Within r²SCANh, Ga2Te3 (space group I41md) (on the lattice of Al2Te3) is found to have a calculated Eg^dir of 1.862 eV. Within r²SCAN, Sr3CaAu6Ag2 (space group F222) (at 0.5 GPa) is found to have an average volume per atom of 24.7 Å3/atom. B4BiAsSb2 (space group Amm2) (+1.6% biaxial strain in the (001) plane, other dimensions held) was studied in GW (G0W0 from HSE06), where its calculated Eg^dir equals 1.024 eV and its median optical excitation energy equals 5.214 eV. NbReSTe₃ (space group P3m1, No. 156) was studied in r²SCAN+rVV10, where its average volume per atom equals 24.1 Å3/atom. Within r²SCAN+D4, Rb2UO4 (space group Cmmm) is found to have an orientationally averaged electronic relative permittivity εr,∞ of 2.751 and a zero-frequency electronic refractive index (directional average) of 1.659. Within r²SCAN+rVV10, CuAsSe (space group Pbcn) is found to have an average volume per atom of 21.1 Å3/atom. Experimentally, CuAsSe (Pbcn) has a volume of 21.29 Å³/atom (diffraction). Within GGA-PBEsol, BaSr₃O₃ (space group Imm2, No. 44) ((001) biaxial strain, ε∥ = +1%, ε⊥ = 0) (remark: doubtful: the gap is so narrow that the bands may be inverted) is found to have an electron band mass of 0.23 m_0. Within r²SCAN, HfZrV₆Ge₄ (space group Amm2, No. 38) (-2.4% equibiaxial strain in (001)) is found to have a lattice constant a of 5.000 Å, a b lattice parameter of 4.996 Å, a c-axis lattice parameter of 14.31 Å, a density of 8.043 g/cc, a mean NN distance of 2.553 Å and a min. V–1NN distance of 2.494 Å. Mo₂CrN (space group P6₃/mmc, No. 194) was studied in HSE, where its calculated energy gap equals 0.00 eV. LuScCu₂Si₂ (space group P-6m2, No. 187) was studied in GGA-PBEsol, where its formation enthalpy equals -0.67 eV per atom. Within HSE06+D3(BJ), TaOI₃ (space group C2/m, No. 12) is found to have a calculated energy gap of 1.80 eV. CaVO₂H (space group P4/mmm, No. 123) was studied in GGA-PBEsol, where its DOS near EF (about ±0.4 eV) equals 0.408 states/eV per atom and its largest atomic spin magnetic moment equals 0.706 Bohr magnetons. AuGaTe₂ (space group I-42d, No. 122) was studied in AM05, where its average volume per atom equals 29.7 Å3/atom. Within GGA-PBEsol, Nb₃CAs (space group Cmcm, No. 63) (at the lattice parameters of V₃CAs) is found to have a B0 of 506 GPa. PbO₂ (space group Pnma, No. 62) (uniaxial strain ε = +1% along [010]) was studied in GGA-PBEsol (remark: doubtful: the average over energy may be far from the value at the Fermi level itself, and can even change the other way), where its DOS near EF (about ±0.4 eV) equals 0.572 states/eV per atom. Ru₃ZnSi₂ (space group P4/mmm, No. 123) was studied in DFT-LDA, where its DOS near EF (about ±0.2 eV) equals 0.633 states/eV per atom.